Computed values

Experiment gives GaFeLa3S7 (P63) a = 10.18, c = 6.022 Å (173 K, X-ray diffraction). We ran DFT (PBEsol) on hexagonal GaFeLa₃S₇ [P6₃, hexagonal] (spin-unpolarized) and found that its a-axis lattice constant is 9.738 Å, its cell length c is 6.238 Å, its calculated density is 4.971 g/cc and its average nearest-neighbor distance is 2.424 Å.